Calculated properties

Bi4 Hg3 Pb1 Rb2 [P4mm, No. 99]; r²SCAN; density: 8.45 g/cm³; energy above competing phases: 63 meV/atom; cohesive energy: 1.66 eV/atom; states at Fermi level: 0.41 per eV per atom
Ag1 H6 Li1 Sr2 [P4/mmm, No. 123]; r²SCAN; energy of formation: -0.43 eV/atom
K1 Na2 S4 Ta1 [P-42_1c, No. 114]; r²SCAN+rVV10; net moment: 0.00 μB/atom
Zn3P2F2 [P2]; r²SCAN+rVV10; net moment: 0.00 μB/atom
KSrCeNbO6 [F-43m]; r²SCAN+rVV10; volume: 14.8 Å³/atom
O4 Y2 [C2/m, No. 12], gap: HSE06, wavelength: 589, thickness: 500; r²SCAN+rVV10 with independent particles and HSE06's gap, at 589 nm; refractive index at 589 nm, if that lies below the direct gap: 1.94; birefringence at 589 nm, if that lies below the direct gap: 0.152
B2 Ni1 W1 [Pnma, No. 62], (101) slab, spin polarization neglected; r²SCAN; work function: 4.60 eV
Cl3 Li1 Ra1 [R-3c, No. 167]; HSE; calculated band gap: 6.19 eV
rock salt caesium hydride; r²SCAN+rVV10's gap, shifted by Allen-Heine-Cardona theory (PBEsol) and a learned potential's expansion (of a structure that only it relaxed); calculated band gap at 300 K: 2.32 eV; vs measured: band gap 4.4 eV (at zero pressure)
YGaTeO6 [P312]; r²SCAN; volume: 12.2 Å³/atom
MnSbTe2I [P3m1]; r²SCAN+rVV10; density: 5.83 g/cm³; energy above competing phases: 12 meV/atom; cohesive energy: 2.95 eV/atom
Cl2 Se1 Si2 [Cmcm, No. 63]; r²SCAN+D4; volume: 27.5 Å³/atom
Ag9 Cu8 Ga21 O36 [P-3m1, No. 164]; GGA-PBEsol; density: 6.83 g/cm³; states at Fermi level: 0.06 per eV per atom
4Hb-tantalum(IV) selenide, wavelength: 633, thickness: 200; r²SCAN, for the best-conducting or the mean polarisation; energy of the lowest plasmon for the best-conducting or the mean polarisation: 20.74 eV
Bi4 Cu1 Pt4 [P-6m2, No. 187]; r²SCAN+rVV10; net moment: 0.00 μB/atom
aluminium tantalate [I4_1md, No. 109], temperature: 300, grain: 20; Boltzmann equation in PET-MAD, on a structure that the potential relaxed and DFT didn't; mean lattice thermal conductivity at 300 K by the Boltzmann equation in a learned potential: 10.51 W/(m K); lattice thermal conductivity in its best direction at 300 K by the Boltzmann equation in a learned potential: 13.26 W/(m K); lattice thermal conductivity in its worst direction at 300 K by the Boltzmann equation in a learned potential: 9.14 W/(m K); ratio of the best direction's lattice thermal conductivity to the worst's at 300 K by the Boltzmann equation in a learned potential: 1.45; mean lattice thermal conductivity with one isotope of each element at 300 K by the Boltzmann equation in a learned potential: 10.52 W/(m K); mean width of the phonons, as a share of their frequency, at 300 K by the Boltzmann equation in a learned potential: 1.9 %; vs measured: AlTaO4 (C2/m): thermal conductivity 3.9 W/(m K) (polycrystal, 94.5% dense, 298 K, laser flash with DSC heat capacity)
B2 Co1 Lu1 O6 [R-3, No. 148]; DD-r²SCANH with spin-orbit coupling; calculated band gap: 5.26 eV
Cl1 La1 O2 Pb1 [P4/mmm, No. 123]; r²SCAN; energy of formation: -2.49 eV/atom
Cu1 In3 [Cmcm, No. 63]; r²SCAN; volume: 22.3 Å³/atom
Li2Ti3Ag4Cd [P4/mmm]; linear response in r²SCAN; electron-phonon coupling λ: 0.47
In4 S1 Se1 Te4 [P3m1, No. 156]; HSE; calculated least direct gap: 1.30 eV; calculated band gap with spin-orbit coupling: 1.02 eV
H1 K2 Nb1 O4 [Cc, No. 9]; HSE; calculated least direct gap: 4.12 eV
clinopyroxene magnesium metagermanate [C2/c, No. 15]; r²SCAN; mean electron mass: 0.39 m_e
rock salt barium monoxide [Fm-3m, No. 225]; r²SCAN; electronic permittivity by r2SCAN: 3.88; vs measured: electronic permittivity 3.83 (rocksalt)
LaC2 [Cmcm]; r²SCAN; density: 6.20 g/cm³; energy above competing phases: 107 meV/atom; cohesive energy: 6.60 eV/atom; states at Fermi level: 0.21 per eV per atom; vs measured: LaC2 (α, tetragonal, I4/mmm): density 5.35 g/cm³ (X-ray)
ZrMoTc2 [Fm-3m]; r²SCAN, for the best-conducting or the mean polarisation; energy of the lowest plasmon for the best-conducting or the mean polarisation: 11.01 eV
Cl4 O1 Si4 [P2/m, No. 10]; an independent-particle absorption spectrum (r²SCAN+D4, shifted to HSE06's gap); electronic permittivity by independent particles: 3.96; long-wave birefringence by independent particles: 0.284; long-wave refractive index by independent particles: 1.99; calculated height of the onset of absorption above the band gap: 0.28 eV
LaSnI5 [Cmcm]; r²SCAN+rVV10; net moment: 0.00 μB/atom
Ca1 Cu1 Mg1 [Pnma, No. 62]; r²SCAN+rVV10; net moment: 0.00 μB/atom
Ir1 Rb1 Sn2 [Cmcm, No. 63]; r²SCAN; net moment: 0.00 μB/atom
Sr3CaSi2S8 [P1]; r²SCAN; bulk modulus: 35 GPa
Ag2 Al1 Mg2 [I4mm, No. 107]; r²SCAN; net moment: 0.00 μB/atom